With r²SCAN, we obtain for ZrMoGe (P-62m) a G of 83 GPa and an E of 214 GPa. Calculations on Sc3Ni2In3 (P-62m) with r²SCAN yield a cell volume per atom of 18.9 Å3/atom. With r2SCAN, for the best-conducting or the mean polarisation, we obtain for Mg3Ti3O2N4 (P-3m1) a lowest plasmon energy (best-conducting or mean polarization) of 1.84 eV. Calculations on NaTaO2 (P63/mmc) with HSE yield a cell volume per atom of 10.8 Å3/atom. With r²SCAN, we obtain for the (211) surface of Mg6NiO8 (Fm-3m) (no spin) a surface formation energy of 2.43 J/m2. Calculations on O1-CoO2 (P-3m1) with r2SCAN+U+rVV10 yield an E_form of -0.81 eV per atom. Calculations on TaGeAs (P4/nmm) (gap: HSE06) with Meep, on r2SCAN yield a two-pitch best-focus delta of the mask of 9.9 nm and a contrast of the reticle's dense line/space pattern of 90.9 %. Calculations on CaZnSb2 (I4/mmm) with r²SCAN yield a bulk modulus K of 45 GPa. Calculations on Li2WMo3N6 (P-6m2) with a learned potential, on a structure that the potential relaxed and DFT didn't yield a volume after relaxation with a machine-learning interatomic potential instead of DFT of 9.55 Å3/atom, an E_f (MLIP energy and geometry, not DFT-relaxed) of -0.561 eV per atom and a MLP-predicted formation energy with respect to competing phases for a structure relaxed by the MLP only, without DFT of 19 meV atom⁻¹. With r²SCAN, we obtain for the (1 1 0) facet of RbHg2GaO4 (P42/n) (remark: may be polar) a surface formation energy of 0.61 J/m2. With r2SCAN+rVV10, we obtain for Th2SBr2 (R-3m) a cell volume per atom of 28.4 Å3/atom. With r2SCAN+rVV10, we obtain for BaAg2P4 (Fddd) an E_form of -0.46 eV per atom. With r²SCAN, we obtain for LaGaN2 (I-42d) a cell volume per atom of 14.5 Å3/atom. Calculations on the (11-22) facet of Rh6Sn5Bi (P31m) with r²SCAN yield a surface formation energy of 1.39 J/m2. Calculations on the (110) surface of InSn2Br5 (I4/mcm) with r2SCAN+rVV10 yield a surface formation energy of 0.25 J/m2. With r²SCAN, we obtain for Na3Pt2 (R-3c) a theoretical density of 7.26 g/cm³, an E_compound − E_competing phases of 31 meV atom⁻¹, a cohesive energy (E_coh) of 3.15 eV per atom and a total DOS at the Fermi energy of 0.32 per eV per atom. Calculations on ZnIn2SiSb4 (I-42m) with HSE06+D3 yield a computed VBM–CBM gap of 0.99 eV. With r2SCAN+rVV10, we obtain for the (1 1 2) facet of Tb4CoFeAlCrO12 (P-1) a surface formation energy of 1.84 J/m2. Calculations on KCuS (Pnma) with r2SCAN+rVV10 yield a net spin moment of 0.00 μB/atom. Calculations on Cs6Rb2AuTl6In5 (R-3c) with HSE yield a computed VBM–CBM gap of 0.86 eV. Calculations on Ca2HfZrS6 (P21/c) with r²SCAN (remark: without LO-TO splitting) yield a maximum zone-center phonon frequency (no LO-TO splitting) of 410 cm^-1. With r2SCANh, we obtain for CaPbTi2O6 (Pmn21) a cell volume per atom of 11.7 Å3/atom. Calculations on the (1 0 0) facet of Al4Si3O12 (I4122) with r²SCAN yield a surface formation energy of 1.36 J/m2. Calculations on the (1 5 0) facet of CsLa2Ag3Te5 (Cmcm) with r2SCAN+rVV10 (remark: perhaps lowered by a distortion) yield a surface formation energy of 0.42 J/m2. With HSE, we obtain for CuAlS2 (Pna21) a computed direct band gap of 3.30 eV, a theoretical density of 3.43 g/cm³ and an E_compound − E_competing phases of -84 meV atom⁻¹. In experiments on CuAlS2 (I-42d), the band gap is 3.5 eV (optical absorption and thermoreflectance). In experiments on CuAlS2 (chalcopyrite, I-42d), the density is 3.47 g/cm³. With r²SCAN, we obtain for the (4 0 1) facet of MnFe6Co2 (C2/m) a work function of 4.75 eV. With HSE, we obtain for HgCdSn2P4 (I-4) a computed direct band gap of 0.80 eV. Calculations on Li2TiS3 (C2/m) with HSE yield a smallest HSE06 direct gap between the first and second conduction bands near the band edge (up to 5 eV) of 0.28 eV and a HSE06 limited electron DOS mass of 1.02 m₀. With r2SCAN+rVV10, we obtain for K4CuIn5Se10 (I-4) an E_form of -0.93 eV per atom. Calculations on CdAu2SnS4 (Pmma) with r²SCAN yield a theoretical density of 6.53 g/cm³, an E_compound − E_competing phases of 35 meV atom⁻¹ and a cohesive energy (E_coh) of 3.27 eV per atom. Calculations on Ir3Sn2Bi (P-62m) with r²SCAN yield a net spin moment of 0.00 μB/atom. With HSE, we obtain for OsAl2 (I4/mmm) a frequency of the highest optical mode at Γ calculated with the HSE06 hybrid functional, neglecting LO–TO splitting of 478 cm^-1, a band strength A of the most intense infrared absorption with the HSE06 hybrid functional of 1787 km/mol per formula unit, a ΣI_IR/V (all modes, HSE06) of 59.05 km/mol per Å³, a fraction of the total IR intensity in the strongest line (HSE06) of 74 % and a wavenumber of the most intense infrared band calculated with HSE06 of 256 cm^-1.